First-principles data

HSE predicts that a neutral Te vacancy (next to 2 Cd and 2 Mg) in Mg2Cd2HgTe5 [C2] (30-atom cell) has a calculated width of the largest electronic gap close to EF of 1.972 eV and a calculated energy of the lowest unoccupied state relative to the highest occupied state of 1.972 eV.

DD-r2SCANH gives GaSc2Y3N6 [Cm] a calculated width of the largest electronic gap close to EF of 1.841 eV and a calculated energy of the lowest unoccupied state relative to the highest occupied state of 1.841 eV.

HSE predicts that In7P4As2Sb [Imm2] has a calculated width of the largest electronic gap close to EF of 0.607 eV and a calculated energy of the lowest unoccupied state relative to the highest occupied state of 0.607 eV.

GGA-PBEsol gives neutral Cu in an interstitial position (Cu_i) in Ga6NP5 [C222] (24-atom cell) a calculated width of the largest electronic gap close to EF of 0.490 eV and a calculated energy of the lowest unoccupied state relative to the highest occupied state of 0.000 eV.

CAM-B3LYP gives an Er-for-Bi substitution (Er_Bi) in Bi2Si3O9 [P63/m] (1 in 4) (remark: doubtful) a calculated width of the largest electronic gap close to EF of 8.081 eV.

GGA-PBEsol predicts that a Mo-for-Ni substitution (Mo_Ni) in 2H-barium nickelate (25% Mo) has a calculated width of the largest electronic gap close to EF of 0.628 eV and a calculated energy of the lowest unoccupied state relative to the highest occupied state of 0.628 eV.

HLE17 predicts that a neutral O monovacancy (V_O) in barium aluminum tantalate (Ba2AlTaO6) [Fm-3m] (40-atom cell) has a calculated width of the largest electronic gap close to EF of 2.889 eV and a calculated energy of the lowest unoccupied state relative to the highest occupied state of 0.631 eV.

r²SCAN predicts that a Zr-for-Sn substitution (Zr_Sn) in rutile tin dioxide (1 in 8) has a calculated width of the largest electronic gap close to EF of 2.184 eV and a calculated energy of the lowest unoccupied state relative to the highest occupied state of 2.184 eV. When undoped SnO2 (P42/mnm) is measured, the band gap is 3.6 eV (0 K).

HSE predicts that a Si-for-P substitution (Si_P) in TiCaP2O8 [C2/m] (1 in 6) has a calculated width of the largest electronic gap close to EF of 2.192 eV, a calculated energy of the lowest unoccupied state relative to the highest occupied state of 2.129 eV, a net spin magnetic moment per cell of 1 μ_B and a largest on-site spin moment of 0.706 μ_B.

HSE gives a Pt-for-Cu substitution (Pt_Cu) in CuPS3 [P42/mnm] (12.5% Pt) (remark: doubtful: the run may have ended in a false, metastable or unconverged electronic or spin state) a calculated width of the largest electronic gap close to EF of 1.302 eV and a calculated energy of the lowest unoccupied state relative to the highest occupied state of 0.000 eV. When undoped CuPS3 (P42/mnm) is measured, the band gap is 2.2 eV (298 K, UV-vis diffuse reflectance).

GGA-PBEsol gives a Br-for-Cl substitution (Br_Cl) in UNaCs2Cl6 [Fm-3m] (1 in 18) (remark: doubtful) a calculated width of the largest electronic gap close to EF of 0.444 eV and a calculated energy of the lowest unoccupied state relative to the highest occupied state of 0.444 eV.

evGW@r2SCAN gives magnesium hexafluorozirconate (MgZrF6) [Fm-3m] a calculated width of the largest electronic gap close to EF of 13.54 eV and a calculated energy of the lowest unoccupied state relative to the highest occupied state of 13.54 eV.

GGA-PBEsol predicts that Ca substituting for Mg (site 1 of 3) in MgTe [R3m] (1 in 21) has a calculated width of the largest electronic gap close to EF of 2.376 eV and a calculated energy of the lowest unoccupied state relative to the highest occupied state of 2.376 eV. As measured, undoped MgTe (phase not stated) has a band gap of 3.6 eV.

r2SCAN+D3(BJ)-ATM predicts that CaAl2B2O7 [R32] has a calculated width of the largest electronic gap close to EF of 5.401 eV and a calculated energy of the lowest unoccupied state relative to the highest occupied state of 5.401 eV.

PBEsol+D3(BJ) gives an Ag-for-Mg substitution (Ag_Mg) in MgCaLi2Cl6 [R3] (1 in 4) a calculated width of the largest electronic gap close to EF of 4.780 eV and a calculated energy of the lowest unoccupied state relative to the highest occupied state of 0.000 eV.

DD-RSH-CAM gives Co substituting for Zn (6-fold site) in Zn2TiO4 [P4322] (1 in 8) a calculated width of the largest electronic gap close to EF of 5.331 eV, a calculated energy of the lowest unoccupied state relative to the highest occupied state of 5.331 eV, a net spin magnetic moment per cell of 3 μ_B and a largest on-site spin moment of 2.782 μ_B. When undoped Zn2TiO4 (cubic inverse spinel, Fd-3m) is measured, the optical gap is 3.44 eV (direct Tauc plot, phase assigned within multiphase powder, diffuse reflectance Tauc plot).